DFT results

| compound | space group | case | theory | mean atomic volume [Å³/atom] | experimental value |
|---|---|---|---|---|---|
| orthorhombic Ni₃SnSiP | Cmc2₁ | - | r2SCAN | 13.7 | - |
| trigonal Mg₂ZrBr₆ | P3m1 | - | r2SCAN+rVV10 | 25.7 | - |
| orthorhombic Cs₂AlH₂(BH₄) | Cmcm | NM calculation | r2SCAN | 19.8 | - |
| RbTlS | P21/m | - | PBE | 36.4 | - |
| EuCu2Al2 | I4/mmm | - | r2SCAN | 18.1 | - |
| trigonal CsNaAg₂Te₂ | P3̄m1 | - | r2SCAN+rVV10 | 30.3 | - |
| Ruddlesden-Popper BaLa₂Fe₂O₇ | - | - | r2SCAN+rVV10 | 13.2 | - |
| tetragonal TiSiAs | P4/nmm | - | r2SCAN+rVV10 | 15.6 | - |
| Na2TiS3 | C2/m | - | r2SCAN+rVV10 | 19.2 | - |
| Ni5Zr3Te6 | P3 | - | r2SCAN+rVV10 | 21.9 | - |
| orthorhombic BaSrPtH₆ | Aea2 | - | r2SCAN | 13.2 | - |
| triclinic Li₅Fe₄O₈ | P1 | - | r2SCAN | 10.5 | - |
| PbSiO3 | Pnma | - | r2SCAN | 15.2 | PbSiO3 (P2/c): volume = 14.93 Å³/atom (diffraction) |
| BeB2O4 | I-4 | no spin | r2SCAN | 6.9 | - |
| Ti6BeGe2 | P-62m | - | r2SCAN | 15.6 | - |
| trigonal Cs₂ThCl₆ | P3̄m1 | - | r2SCAN0 | 34.2 | volume = 33.68 Å³/atom (diffraction) |
| trigonal Mn₂Se₃ | P3̄m1 | - | r2SCAN | 21.7 | - |
| tetragonal MnB₂O₄ | I422 | - | r2SCAN+U | 8.8 | - |
| SmIrSi3 | I4mm | - | r2SCAN | 17.4 | - |
| tetragonal EuIrSi₃ | I4mm | - | PBE | 17.8 | - |
| triclinic Ra₂P₂PoS₅ | P1̄ | - | r2SCAN+D4 | 28.8 | - |
| Bi2Th3O7Se2 | R-3m | - | r2SCAN+rVV10 | 18.2 | - |
| cubic Mn₇O₁₂ | Im3̄ | - | r2SCAN+U | 10.0 | - |
| trigonal BaBe₂V₂O₈ | P3̄ | - | r2SCAN+rVV10 | 12.7 | - |
| orthorhombic LaNi₄Ga | Cmmm | - | r2SCAN+rVV10 | 14.4 | - |
| monoclinic Li₄Ca₃V₂N₆ | C2/m | - | r2SCAN | 11.8 | - |
| monoclinic Sr₂Mg₃H₁₀ | C2/m | - | r2SCAN | 11.4 | - |
| rhombohedral Ba₃Tm₄O₉ | R3 | - | PBEsol | 16.0 | volume = 16.51 Å³/atom (diffraction) |
| tetragonal Cu₆TaNbS₈ | P4̄m2 | - | HSE06 | 21.6 | - |
| chalcopyrite LiGaTe₂ | I4̄2d | - | HSEsol | 29.1 | - |
| tetragonal Ba₃Hf₂Ta₂O₁₂ | P4̄m2 | - | r2SCAN | 14.4 | - |
| Er2CuSi3 | Fmmm | - | PBE | 18.3 | - |